DFT results

We ran HSE06+BSE on SrTa2O6 (P4/mmm) (+1% biaxial strain in the (001) plane) and found that its optical reflectivity at a wavelength of 589 nm is 15.85 % and its real refractive index (589 nm) is 2.323.
When Ba$_{3}$TiAl$_{2}$O$_{9}$ (P$\bar{3}$m1, No. 164) is calculated with DFT-r2SCAN, the volume per atom is 12.3 Å3/atom.
When Co$_{5}$CuAl$_{4}$ (P4/mmm, No. 123) (P = 2.5 GPa) is calculated with DFT-PBEsol, the density of electronic states g(E) within roughly 0.2 eV on either side of the Fermi level is 0.672 states/eV per atom, the spin polarisation in the vicinity of the Fermi level is -35.92 % and the maximum local spin moment is 0.362 μ_B.
When KGdSSe (R3m, No. 160) (lattice fixed to that of KLaSSe) is calculated with DFT-HSE06, the magnetic moment is 1.75 μB per atom.
When CsY$_{2}$H$_{7}$ (Cmmm, No. 65) is calculated with SevenNet-l3i5 (machine-learned potential), the K$_{0}$ is 31 GPa.
When C$_{6}$H$_{4}$Br$_{2}$O$_{2}$Se (Pc, No. 7) is calculated with r²SCAN+D3(BJ), the lowest Γ-point phonon frequency excluding acoustic modes (imaginary reported as negative) is 21.28 1/cm.
We ran DFT-HSE06 on Ru$_{2}$FeNiAl$_{4}$ (P4mm, No. 99) and found that its magnetic moment is 0.32 μB per atom.
Experimentally, C7H3IN4 (P21) at ambient pressure has a volume of 13.22 Å³/atom (100 K, diffraction). We ran r²SCAN+D3(BJ) on C$_{7}$H$_{3}$IN$_{4}$ (P2$_{1}$, No. 4) (P = 1.5 GPa) and found that its volume per atom is 12.0 Å3/atom.
We ran DFT (LDA) on HfZrSi$_{2}$ (P4/mmm, No. 123) (+3% uniaxial deformation along [100]) and found that its density of electronic states g(E) within roughly 0.2 eV on either side of the Fermi level is 0.249 states/eV per atom and its average band velocity magnitude at E$_{F}$ is 3.874 10⁵ m/s.
When fergusonite lutetium orthoniobate (+1% uniaxial deformation along [010]) is calculated with DFT-r2SCAN, the electron effective mass m* is 1.80 mₑ.
We ran PBEsol+DMFT on KNiRhCl$_{6}$ (P$\bar{3}$1m, No. 162) and found that its calculated E$_{g}$ is 1.06 eV.
When VWGe$_{4}$ (C2/m, No. 12) (biaxially strained by -2.4% in the (100) plane, cell otherwise fixed) is calculated with DFT-PBEsol, the density of electronic states g(E) within roughly 0.2 eV on either side of the Fermi level is 0.355 states/eV per atom, the E$_{strain}$ is 23.87 meV atom⁻¹ and the average of the two in-plane principal stresses (tension taken as positive) is -11.40 GPa.
We ran PET-OMat-S (machine-learned potential) on BaSrRhGe (R3m, No. 160) and found that its formation energy per atom is -0.50 eV per atom.
When Fe$_{5}$Ir (Amm2, No. 38) is calculated with DFT-PBEsol (remark: doubtful), the lattice constant a is 3.960 angstrom, the lattice constant b is 2.515 angstrom, the cell parameter along the c axis is 12.98 angstrom, the density is 12.11 g/cm^3 and the mean distance to the closest neighbouring atom is 2.429 angstrom.
We ran PBE0 on C$_{16}$H$_{6}$N$_{4}$O$_{4}$ (P2$_{1}$, No. 4) (P = 4.5 GPa) and found that its calculated E$_{g}$ (direct) is 2.676 eV.
We ran DFT-HSE06 on Ni7Cu2 (P-31m) (at 8 GPa) (remark: doubtful: the cells may be in different spin or electronic states, so their differences needn't come from the stated change) and found that its density of electronic states g(E) within roughly 0.2 eV on either side of the Fermi level is 0.336 states/eV per atom, its spin polarisation in the vicinity of the Fermi level is -33.37 % and its maximum local spin moment is 0.871 μ_B.